- GeSi$_{4}$C in Imm2: DFT (PBEsol) volume 17 Å³ per atom
- HgHf$_{2}$Ti in P4/mmm: DFT (PBEsol) volume 20 Å³ per atom
- BaLaCoO4 in I4mm: r2SCAN meta-GGA volume 14 Å³ per atom
- Cs$_{4}$K$_{2}$Rb$_{2}$SeS$_{3}$ in Fmm2: GAM volume 45 Å³ per atom
- full-Heusler TaFe$_{2}$Al, +0.8% (110) biaxial strain: DFT (PBEsol) volume 13 Å³ per atom
- Y4HfZrZn6 in C2/m: SevenNet-l3i5 (machine-learned potential) volume 21 Å³ per atom
- In2Al2N3As in Pmm2: HSE03 volume 15 Å³ per atom
- CdZn$_{3}$S$_{4}$ in R3m, at 3 GPa: OFR2 volume 20 Å³ per atom
- RbYIn$_{2}$F$_{6}$ in R3, at 3 GPa: DFT (PBEsol) volume 18 Å³ per atom
- SrCuSi in P6$_{3}$/mmc: r2SCAN-L volume 23 Å³ per atom
- K2ZnS2 in Ibam: DFT (PBEsol) volume 26 Å³ per atom
- ZnSiO3 in R3c: r2SCAN meta-GGA volume 8 Å³ per atom [experimental value: ZnSiO3 (C2/c): volume 11.05 Å³/atom (diffraction)]
- pseudocubic Si3P4 in P-43m, -0.75% biaxial strain in the (110) plane: r2SCAN meta-GGA volume 18 Å³ per atom
- Zr$_{4}$CN$_{3}$ in R$\bar{3}$m: r2SCAN meta-GGA volume 12 Å³ per atom
- Ba$_{3}$S$_{2}$Se in P$\bar{3}$m1: r2SCAN meta-GGA volume 34 Å³ per atom
- MoNi$_{4}$ in I4/m: TM volume 11 Å³ per atom [experimental value: volume 11.66 Å³/atom (diffraction)]